lithium niobate-type TiFeO₃ by PBEsol (remark: doubtful: it includes the strain energy of another functional's geometry) -> energy relative to the Cmcm structure -96.99 meV/atom
B2 LaMg (Pm-3m), +1% biaxial strain in the (110) plane by PBEsol (remark: without LO-TO splitting) -> top optical phonon 203 cm-1
dhcp Cu by PBEsol -> volume 11 Å³/atom; vs experimental value: Cu (Fm-3m): volume = 11.81 Å³/atom (diffraction)
α-V₂O₅ (Pmmn, No. 59), at 0.5 GPa by PBE+D3(BJ) -> volume 13 Å³/atom; vs experimental value: V2O5 (Pmmn) at ambient pressure: volume = 12.65 Å³/atom (diffraction)
GeSe2 (Ibam) by PBE+D3 -> calculated smallest direct gap 1.018 eV; vs experimental value: GeSe2 (P21/c): band gap = 2.5 eV (crystalline)
SbPO5 (C2/c) by optB88-vdW -> hole mass (harmonic mean over directions) 3.498 m_e
MgCdZn₄O₆ (Cm, No. 8) by SevenNet-l3i5+D3(BJ) (machine-learned potential) -> bulk modulus 127 GPa
fluorite-type SiO₂ by LAK -> calculated smallest direct gap 2.899 eV; vs experimental value: SiO2 (P42/mnm): optical gap = 8.75 eV (single crystal, 290 K, optical absorption threshold)